First-principles data

CoBrCl in Pna2₁, No. 33 was studied in a study of an altermagnet's splitting in HSE06 (with r2SCAN+U+rVV10's k-mesh correction), where its mean AM spin splitting at the HSE06 level equals 0.027 eV.
brucite-type Co(OH)₂ was studied in HSE06, where its calculated direct band gap equals 3.79 eV and its ρ equals 3.71 g/cm^3. As measured, Co(OH)2 (P-3m1) has a density of 3.81 g/cm³ (β, C6 type).
Lu3BO6 in Cmc21 was studied in PBE0, where its cell volume per atom equals 11.6 A^3/atom.
Within PBE, TmPtGa in P-62m, No. 189 is found to have a cell volume per atom of 19.3 A^3/atom.
Within r²SCAN, K₄Cu₅O₁₀ in Fmmm, No. 69 is found to have an E_form of -1.02 eV atom⁻¹.
Ni3Fe3Se5S3 in R3m was studied in r²SCAN, where its total magnetic moment per atom equals 0.02 μ_B/atom.
Within r²SCAN, ZnMnRhO₄ in Imma, No. 74 is found to have a cell volume per atom of 10.8 A^3/atom.
TaNi₂Te₃ in P2₁/m, No. 11 was studied in r2SCAN+rVV10, where its cell volume per atom equals 22.8 A^3/atom.
ZrFe₆Sn₆ in P6/mmm, No. 191 was studied in r2SCAN+rVV10, where its cell volume per atom equals 16.9 A^3/atom.
cubic perovskite CsCaF₃ in Pm-3m, No. 221 was studied in r²SCAN, where its cell volume per atom equals 18.4 A^3/atom.
Within r²SCAN, CaBeO2 in P3121 is found to have a ρ of 3.21 g/cm^3, a decomposition energy ΔE_d (compound minus competing phases) of 33 meV per atom and an atomisation energy per atom of 5.96 eV atom⁻¹.
ZrCoGe in P4/nmm (no spin) was studied in r²SCAN, where its E_form equals -0.64 eV atom⁻¹.
Within HSE06, MgSn₂F₆ in P2₁/c, No. 14 is found to have a calculated band gap E_g of 5.00 eV.
GdIn in P4/mmm, No. 123 was studied in r²SCAN, where its cell volume per atom equals 26.9 A^3/atom. When it is measured, the volume is 26.70 Å³/atom (diffraction).
Tl₄V₂O₇ in P-3m1, No. 164 was studied in PBE, where its E_form equals -1.73 eV atom⁻¹.
AgInP₂Se₆ in R3, No. 146 was studied in HSE06, where its calculated direct band gap equals 1.70 eV.